First-principles data

r2SCAN-D4//PBE0-D3(BJ) predicts that the gas-phase reaction GeH4 → GeH2 + H2 (remark: the same calculation in ωB97M-V missed its lab check) has a ΔH‡ (298 K), one step of 191.5 kJ/mol.
PBEsol on HSE06 geometries predicts that the chlorine-oxygen pair (Cl(C)–O(i)) in 4H-silicon carbide (4H polytype, charge 0, spin 1/2, on the quasi-cubic site of C, about Cs symmetry, nucleus: O with 3 Si at 1.68 to 1.99 Å, part of the defect, 3.91 Å from the atom with the most spin) has a ¹⁷O isotropic hyperfine coupling constant of -3.61 MHz, an anisotropic ¹⁷O hyperfine coupling constant b (A∥ = a + 2b) of -0.26 MHz, a nuclear quadrupole coupling constant of ¹⁷O of 4.49 MHz and a Voronoi atomic spin population ρ of 0.002 electrons.
PBEsol predicts that CoSi2 (Fm-3m) (fluorite-type structure, under a constant hydrostatic pressure of 8 GPa, in tension along [111], other stresses relaxed, stress and strain counted from the hydrostatic state) (remark: not checked against measurements; in r2SCAN an instability sets in before the peak) has an ideal tensile strength σ_ideal at the first Cauchy stress maximum of 39.4 GPa and an engineering tensile strain at peak stress of 30 %.
PBEsol on r2SCAN geometries gives Ta on Ru's site at the top of the slip by 1/3[-12-10] on (10-10) in Ru (P63/mmc) (remark: not checked against measurements; the reference site may not be converged) a ΔE_seg (site adjacent to the fault plane, nearest position, negative = segregation favored) of -0.566 eV.
rev-vdW-DF2 predicts that the reaction Al(CH3)Cl2* → AlCl2* + CH3* on Rh(111) (remark: this method puts whole depositions too far uphill) has a ΔEr (each adsorbed species calculated separately) of -0.13 eV.
In experiments on TlBi2 (P6/mmm), a = 5.68, c = 3.37 Å (hexagonal AlB2-type, powder XRD). r2SCAN predicts that TlBi2 (P6/mmm, no. 191) (remark: without dispersion, so weakly bound layers or chains may lie too far apart; the lattice has imaginary phonons at 295 K in one or more functionals) has a unit-cell edge length a of 5.728 Å and a length of lattice vector c of 3.382 Å.
PBE0-D3(BJ)/SMD//B3LYP-D4 predicts that the aqueous cleavage of the Si-Ge bond of Si(SiH3)2(OH)-GeH3 (a cluster model of SiGe) by F⁻ (3 further explicit waters, etchant at 1 mol/L, an alternative to the lowest path found, direct path with no adduct) (remark: this method missed its lab check; ωB97M-V's barriers for Ge and SiGe are far above those from measured etch rates) has a Gibbs free energy barrier at 25 °C (largest rise from the reactants or any preceding minimum) of 63.9 kJ/mol.
RPBE-D3//r2SCAN+rVV10 gives Hf(NEt2)4 adsorbed on hydroxylated α-Al2O3(0001), with 15.3 bridging OH per nm² (0.73 intact molecules per nm²) (remark: not checked against measurements) an adsorption energy, negative when adsorption is favourable of -1.35 eV.
rev-vdW-DF2 gives the Si-terminated TiSi(210) slab with CH2 adsorbed (bulk axes b < c < a) a shortest C-Si distance (adsorbate C, surface Si) of 1.89 Å, a shortest C-Ti distance (adsorbate C, surface Ti) of 2.18 Å and a longest C–H bond in the adsorbed species of 1.12 Å.
r2SCAN+rVV10 gives the reaction Hf(NMe2)4 → Hf(NMe2)3* + NMe2* (Hf(NMe2)4 = tetrakis(dimethylamido)hafnium) at a full inhibitor layer of isopropanol (bound by iPrOH → C3H7O* + ½ H2; 4.0 per nm²) on clean W(110) (1.48 nm² surface unit cell) (remark: not checked against measurements) a ΔE, separated reactants → adsorbed products of 1.43 eV.
transition-state theory with Eckart tunneling on PW6B95-D3(BJ)//ωB97X-D3(BJ) predicts that the gas-phase oxygen atom transfer (OAT) reaction of WOF4 with CO forming WF4 and CO2 (remark: the same calculation in ωB97M-V missed its lab check on rates; part of the path wasn't followed, so the barrier may be higher; a far lower saddle may exist) has a log10 of the high-pressure-limit rate constant (cm³ molecule⁻¹ s⁻¹) at 100 °C of -36.1, a log10 of the high-pressure-limit rate constant (cm³ molecule⁻¹ s⁻¹) at 200 °C of -31.3, a log10 of the high-pressure-limit rate constant (cm³ molecule⁻¹ s⁻¹) at 300 °C of -28.2 and a log10 of the high-pressure-limit rate constant (cm³ molecule⁻¹ s⁻¹) at 400 °C of -26.0.
RPBE gives the Σ99(771)[1-10] symmetric tilt GB in fcc Cu (remark: not checked against measurements) a work of separation of 2.09 J/m².
B3LYP-D4/C-PCM gives the first-formed intermediate of the etch step in which aqueous OH⁻ breaks the Si-N linkage of the silicon nitride model compound Si(NH2)3-NHSi(NH2)3 (3 further explicit waters, etchant at 1 mol/L, associative path; at this point: adduct) a d(Si–N) for the bond to the leaving group of 1.792 Å, an interatomic distance between Si and O in the new bond of 1.795 Å and an angle of the new bond relative to the bond to the leaving group of 92 deg.
rev-vdW-DF2 predicts that H-covered Co(0001) surface (atomic H adlayer) (0.85 nm² surface supercell) has a work function at an adsorbate density of 1.2 nm⁻² of 5.20 eV, an average QTAIM (Bader) charge per adsorbate at 1.2 nm⁻² of -0.30 e, a work function at an adsorbate density of 4.7 nm⁻² of 5.20 eV, an average QTAIM (Bader) charge per adsorbate at 4.7 nm⁻² of -0.30 e, a work function at an adsorbate density of 7.1 nm⁻² of 5.21 eV and an average QTAIM (Bader) charge per adsorbate at 7.1 nm⁻² of -0.29 e.
RPBE//r2SCAN+rVV10 gives the etch step *Ga + *OH + HF(g) + HF(g) → *Ga-F + HF(g) + H2O(g) (HF turning OH into H2O, with a second HF as the proton's relay, with its F going to Ga) on amorphous InGaZnO4 with 6.9 OH per nm² (1.16 nm² cell) (remark: not checked against measurements; a barrierless path may exist; a higher saddle may lie on the way; one patch of a glass that a learned potential made; the saddle covers only a later part of the step; the surface is metastable, as it has a lower form) an Ea from the initial state of the path of 0.08 eV, a transition-state energy vs. reactants at infinite separation of -0.77 eV and an overall barrier height with desorption, max(Ej − Ei) for state j after state i of 0.33 eV.
CCSD(T) with measured sublimation enthalpies gives MoO2F2 (g) + 3 H2 (g) = Mo (s) + 2 H2O (g) + 2 HF (g) a reaction enthalpy at 298 K of -0.88 eV.
transition-state theory on rev-vdW-DF2//r2SCAN+rVV10 gives MoF6 adsorbed on a full inhibitor layer of ethanol (bound by EtOH → C2H5O* + ½ H2; 6.7 per nm²), less one molecule per cell, on bare TiN(100) (1.78 nm² cell) (remark: not checked against measurements; with estimated vibrations) a kB T² d ln k_des/dT for molecular desorption at 400 °C of 3.17 eV, a base-10 logarithm of the rate constant for desorption of the intact molecule in s⁻¹ at 250 °C of -12.8, a base-10 logarithm of the rate constant for desorption of the intact molecule in s⁻¹ at 400 °C of -6.0 and a base-10 logarithm of the rate constant for desorption of the intact molecule in s⁻¹ at 550 °C of -1.7.
HSE06 ΔSCF on r2SCAN geometries predicts that nitrogen-site phosphorus (P(N)) in β-silicon nitride (charge 0, on the N site with 3 Si at 1.73 to 1.74 Å, atom: N with 3 Si at 1.75 Å, 4.8 Å from the defect) (remark: such values missed their lab check) has a nitrogen 1s core-electron binding energy minus its value at the same site in the defect-free lattice of 0.19 eV and a N 1s core-level binding energy shift relative to the average over N sites in the perfect crystal of 0.30 eV.
r2SCAN-D4/SMD//B3LYP-D4 gives the cleavage of the Si-N bond in Si(OH)3-NH2 (a Si3N4 model cluster) by aqueous F⁻ (1 further explicit water, etchant at 1 mol/L, associative path) (remark: this method missed its lab check; with so few waters the separated reactants lie too high, so the etchant seems too reactive) a relative Gibbs energy of TS4 (Si-N bond breaking, 25 °C, separated reactants set to zero) of -6.7 kJ/mol and a Gibbs free energy of the product complex relative to the separated reactants at 25 °C of -53.3 kJ/mol.
rev-vdW-DF2//r2SCAN+rVV10 gives the etch step (*O)2(*SiH)SiH + H2O2(g) → (*O)(*SiH)SiH(OH) + *OOH (H2O2 breaking the Si-O back bond; O inserted in two of its back bonds) on Si(100)-2×1 with the dangling bond of every dimer atom saturated by one H (1.18 nm² supercell) (remark: not checked against measurements) an energy of the product state with respect to the non-interacting reactants of -0.42 eV.
DD-r2SCAN predicts that zirconium-site chromium (Cr(Zr)) in monoclinic zirconia (P21/c, no. 14) (total magnetic moment 1 μB for q = +1 and 2 μB for q = 0) has an offset ΔQ of the potential energy curve minima for charge states +1 and 0 of 2.77 amu^½ Å and a maximum displacement of any atom between the q = +1 and q = 0 geometries of 0.24 Å.
PBE0-D3(BJ)/SMD//B3LYP-D4 gives the oxidation by the HO2⁻ anion in water of the Ge-Si bond in a Ge(OSiH3)2(SiH3)-SiH3 cluster representing SiGe with a native oxide layer (microsolvated by 3 additional H2O, c(etchant) = 1 mol/L, oxidation in multiple steps) (remark: this method missed its lab check; no saddle was found, so a constrained structure stands in for it) a ΔG of TS2 vs. separated reactants (Ge–Si cleavage, 25 °C) of 3.6 kJ/mol.
LDA predicts that rock salt Al0.67Sc0.33N with Ge on 6.25% of the cation sites and compensating vacancies on 2.08% of the cation sites (stress-free, one quasi-random Al28Sc16Ge3N48 cell) (remark: not checked against measurements) has a cell parameter a of 4.184 Å.
HSE06//r2SCAN+rVV10 predicts that the reaction H(surface) + HF(g) → F(surface) + H2(g) on Si0.5Ge0.5(100)-(2×1), with one H on each dimer atom, after replacing 0.8 H per nm² by F (1.23 nm² cell) (remark: r2SCAN+rVV10 missed its lab check on metals; one random arrangement of the alloy) has a mean energy change of the reaction on going from zero to this coverage of -0.84 eV.
r2SCAN + T-matrix and Boltzmann transport predicts that magnesium-site gallium (Ga(Mg)) in MgO (magnesium oxide) (BTE-RTA, T = 300 K, q = +1, n_def = 1e20 cm⁻³, carrier-phonon scattering not included) (remark: this method missed its lab check on dopants that give free carriers; the defect's scattering is probably a little low) has a phonon frequency at 50% cumulative lattice thermal conductivity of 6.3 THz and a mean free path below which phonons carry 50% of the heat of 29 nm.
binary-encounter-Bethe (BEB) theory on Hartree-Fock orbitals with an ωB97M-V threshold gives gaseous IrI4 (name: iridium tetraiodide) (remark: not checked against measurements; its ionization threshold is unsure; Hartree-Fock's electronic state may differ from DFT's) a maximum total electron-impact ionization cross section of 24.5 Å² and an electron energy at the ionization cross section maximum of 58 eV.
ωB97M-V//ωB97X-D3(BJ) predicts that the gas-phase ion-pair formation e⁻ + Se(SMe)2 → Se(SMe)⁺ + SMe⁻ + e⁻ (remark: not checked against measurements) has a minimum energy thermochemically required for the reaction at 0 K of 8.80 eV.
LAK on r2SCAN geometries gives a Ga atom (neighbours O at 1.83, 1.84 and 1.89 Å; nearest metal Ga at 2.92 Å; 1.68 Å from the defect) with the most spin in its sphere at an O vacancy (charge +1; the missing O was bonded to 2 Ga and 1 Zn; nearest metals Ga at 1.7 Å, Ga at 1.7 Å, Zn at 2.6 Å, Ga at 3.3 Å and Zn at 3.5 Å) in a-InGaZnO (In:Ga:Zn = 1:3:2) (remark: a learned potential made the glass; this form is never the stable one in HSE06) a s-orbital spin population in the atom's PAW sphere of 0.107 electrons, a p contribution to the atom's net spin in its projector augmented-wave (PAW) sphere of 0.115 electrons and a d-projected spin population within the atomic PAW sphere of 0.003 electrons.
r2SCAN+rVV10 gives an m-HfO2 (100) slab in vacuum (P21/c, 6 cation layers) (1 HCl(ads) per side per cell, cell area 27 Å²) (remark: not checked against measurements) a ⟨M–OH⟩ bond length for surface OH shared by 2 metal centers of 2.07 Å and an average Bader charge on surface OH groups coordinated to 2 metal atoms of -0.65 e.
r2SCAN predicts that an O atom (bonded to 1 In and 2 Ga; to 1 In and 3 Ga without the defect; 2.98 Å from the defect) at an O vacancy holding one H (charge -1; as H on metal; the missing O was bonded to 1 In and 2 Ga; nearest metals In at 1.6 Å, Ga at 1.7 Å, Ga at 2.0 Å, Zn at 3.4 Å and In at 3.8 Å) in a-InGaZnO (In:Ga:Zn = 1:2:1) (remark: such values missed their lab check; a learned potential made the glass; metals trap two of the electrons, and in HSE06 such forms are almost never as stable as charge +1) has a C_Q(¹⁷O) of 4.80 MHz and an electric field gradient asymmetry parameter of 0.87.
r2SCAN-D4//ωB97X-D3(BJ) gives the gas-phase ion-pair formation e⁻ + Mn(MeCp)(CO) → Mn(MeCp)⁻ + CO⁺ + e⁻ (remark: not checked against measurements) a minimum energy thermochemically required for the reaction at 0 K of 14.64 eV.
HSE06-D3(BJ)//r2SCAN+rVV10 gives a neutral Bi atom on Si's site in clean Si(001)-(2×1) surface (surface cell area 2.36 nm²) (remark: r2SCAN+rVV10 missed its lab check; its electronic state is in doubt) a segregation energy from the ninth to the top atomic layer, negative if favourable of -2.14 eV, a second-layer (first subsurface layer) segregation energy, referenced to the ninth layer, negative if favourable of -0.57 eV, an energy of the atom in the third layer between the dimer rows relative to the ninth layer of -0.43 eV, an E_seg, 9th → 3rd layer, under a dimer row (negative if favorable) of -0.07 eV, an energy change on moving the atom from the ninth to the fourth layer, between dimer rows of -0.40 eV and a segregation energy to the 4th atomic layer from the 9th, under a dimer row (negative = energetically favored) of -0.21 eV.